{"compound": "tetragonal Fe2IrB2(111) surface", "space_group": "P4/mbm, No. 127", "method": "r²SCAN", "electron work function [eV]": 5.00}
{"compound": "orthorhombic Ba3Lu2O6(010) surface", "space_group": "Cmce, No. 64", "method": "r²SCAN", "ionization potential (IP) [eV]": 4.05}
{"compound": "MnNiAs", "space_group": "F-43m", "method": "r²SCAN", "magnetic moment per atom [μB per atom]": 1.34}
{"compound": "cubic AgZn7In16O32", "space_group": "P-43m, No. 215", "method": "r2SCANh", "cell volume per atom [Å3/atom]": 12.7}
{"compound": "hexagonal UFeGa", "space_group": "P-62m, No. 189", "system": "no spin", "method": "r²SCAN", "enthalpy of formation [eV per atom]": -0.01}
{"compound": "orthorhombic LaGaO3", "space_group": "Pnma, No. 62", "method": "HSE06", "electronic dielectric constant": 4.35, "frequency of the lowest Γ-point optical mode [1/cm]": 77, "maximum phonon frequency ω_max at Γ (with NAC) [1/cm]": 709}
{"compound": "orthorhombic ScVO3(111) surface", "space_group": "Ibca, No. 73", "system": "on: cation", "method": "r2SCAN+U", "E_ads(NH3) on a metal or metalloid ion [eV]": -1.00}
{"compound": "ScCoGe", "space_group": "P-62m", "method": "r²SCAN", "remark": "the magnetic order is undecided", "maximum atomic magnetic moment μ_max [μ_B]": 1.52, "saturation magnetization [T]": 0.09, "spin polarization ratio at the Fermi energy (absolute value) [%]": 1, "energy of the lowest non-ferromagnetic order relative to the ferromagnetic state [meV per magnetic atom]": -38}
{"compound": "hexagonal CrGe2", "space_group": "P6_222, No. 180", "method": "PBEsol", "enthalpy of formation [eV per atom]": 0.00}
{"compound": "monoclinic Ra2Ru3O8", "space_group": "C2/m, No. 12", "method": "r²SCAN", "bulk modulus B [GPa]": 114}
{"compound": "cubic Mg2IrAl(110) surface", "space_group": "F-43m, No. 216", "method": "r²SCAN", "electron work function [eV]": 3.97}
{"compound": "ZrCuSiAs-type LaZnAsO", "space_group": "P4/nmm, No. 129", "system": "point defect V_O[0], O-rich", "method": "r²SCAN", "defect formation energy [eV]": 6.13}
{"compound": "CaZrGeO5", "space_group": "P-1", "method": "HSEsol", "enthalpy of formation [eV per atom]": -2.92}
{"compound": "monoclinic BaVWO6", "space_group": "C2/c, No. 15", "method": "r2SCAN+U", "remark": "the magnetic order is undecided", "magnetic moment per atom [μB per atom]": 0.11}
{"compound": "orthorhombic Ru2Ir", "space_group": "Cmcm, No. 63", "method": "r²SCAN", "elongation of the equilibrium crystal habit": 1.03, "ECS flatness": 1.033, "average surface energy γ_avg of the Wulff particle [J/m^2]": 3.06, "energy of formation of a 5 nm nanocrystal [eV per atom]": 0.275, "particle sphericity from the Wulff construction": 0.95}
{"compound": "MoAs2O7", "space_group": "P21/c", "method": "r2SCAN+U+rVV10", "bulk modulus B [GPa]": 31}
{"compound": "rhombohedral YZrCo7(11-26) surface", "space_group": "R-3m, No. 166", "method": "r²SCAN", "surface energy [J/m^2]": 2.19}
{"compound": "cubic Sc2Ge2O7", "space_group": "Fd-3m, No. 227", "method": "HSE06", "cell volume per atom [Å3/atom]": 10.0}
{"compound": "LiZnAs", "space_group": "P4/nmm", "method": "HSE06", "computed minimum direct energy gap [eV]": 1.70, "computed band gap with SOC [eV]": 1.36, "measured": "LiZnAs (F-43m): band gap 1.51 eV (300 K, optical absorption edge), band gap 1.5 eV (direct)"}
{"compound": "Ra4SrZr5O15", "space_group": "R-3m", "system": "(01-12) surface", "method": "r²SCAN", "surface energy [J/m^2]": 1.19}
{"compound": "full-Heusler Ni2ZrGa", "method": "r²SCAN", "cell volume per atom [Å3/atom]": 13.9, "measured": "volume 14.21 Å³/atom (diffraction)"}
{"compound": "orthorhombic Sr3Zn4Ge4(013) surface", "space_group": "Immm, No. 71", "method": "r²SCAN", "electron work function [eV]": 3.04}
{"compound": "Cu3Sn3S8", "space_group": "R-3m", "method": "r2SCAN+rVV10", "magnetic moment per atom [μB per atom]": 0.07}
{"compound": "monoclinic Hf5N4", "space_group": "C2/m, No. 12", "method": "r²SCAN", "magnetic moment per atom [μB per atom]": 0.00}
{"compound": "monoclinic Ag8In7RhTe8Se8(24-1) surface", "space_group": "C2, No. 5", "method": "r2SCAN+rVV10", "surface energy [J/m^2]": 0.46}
{"compound": "tetragonal PtGaO4", "space_group": "I4_1md, No. 109", "method": "HSE06 with spin-orbit coupling where it matters, over all directions", "remark": "without spin-orbit coupling", "electron effective mass m* [mₑ]": 1.19}
{"compound": "monoclinic ordered Bi2Te0.5S2.5", "space_group": "Cm, No. 8", "method": "r2SCAN+rVV10", "G [GPa]": 19, "E-modulus [GPa]": 48}
{"compound": "OsCd3In8Sn4As16", "space_group": "I-4m2", "system": "(105) surface", "method": "r2SCAN+rVV10", "surface energy [J/m^2]": 0.75}
{"compound": "2H-MoTe2", "space_group": "P6_3/mmc, No. 194", "method": "optB86b-vdW", "cell volume per atom [Å3/atom]": 25.3, "measured": "volume 24.96 Å³/atom (diffraction)"}
{"compound": "orthorhombic Ba2Au3Pb5(101) surface", "space_group": "Ibam, No. 72", "method": "r²SCAN", "surface energy [J/m^2]": 0.44}
{"compound": "trigonal Ag2MnF6", "space_group": "P-3m1, No. 164", "method": "r²SCAN", "cell volume per atom [Å3/atom]": 12.2}
{"compound": "tetragonal YIn(AsO4)2", "space_group": "I-4m2, No. 119", "method": "HSE06", "computed minimum direct energy gap [eV]": 4.50}